Calculated properties

[DFT-PBE] MgTe in No. 186: calculated minimum direct band gap = 2.497 eV [measured: MgTe (F-43m): band gap = 3.6 eV]
[revTPSS] PbCaTiSnO6 in No. 82: calculated minimum direct band gap = 2.599 eV
[PBE+D3] In2Ga2Se3Te in P3m1: calculated minimum direct band gap = 0.158 eV
[HSE06@PBE] W2Mo2S5Se3 in Pm, -1.2% uniaxial strain along [100]: calculated minimum direct band gap = 1.683 eV
[LDA (VWN)] MgSn3O4 in No. 99: calculated minimum direct band gap = 1.800 eV
[DFT-PBE] ZnSiO3 in Ibam, -2.25% biaxial strain in the (001) plane, other dimensions held: calculated minimum direct band gap = 3.725 eV
[RPBE] scheelite-type YVO4: calculated minimum direct band gap = 2.769 eV [measured: YVO4 (I41/amd): band gap = 3.7 eV (host lattice of activated phosphor)]
[WC] CdZnSSe in No. 25, -0.8% uniaxial deformation along [001]: calculated minimum direct band gap = 0.746 eV [measured: Cd0.5Zn0.5S0.5Se0.5 (wurtzite, P63mc): band gap = 2.43 eV (film, 300 K, optical transmission)]
[r2SCAN0] TiO2 in Pbcn, on the lattice of SnO2: calculated minimum direct band gap = 4.642 eV [measured: unstrained TiO2 (anatase, I41/amd): smallest direct gap = 3.5 eV]
[PBE0@PBE] CaAl2ZrO6 in No. 121, at 5 GPa: calculated minimum direct band gap = 5.376 eV
[DFT (LDA)] MgHgSe2 in P3m1: calculated minimum direct band gap = 0.234 eV
[HSE06@PBE] α-WO3 in No. 129, +2% uniaxial deformation along [110]: calculated minimum direct band gap = 2.175 eV [measured: unstrained WO3 (P21/c): smallest direct gap = 3.5 eV (direct optical gap, photoelectrochemical)]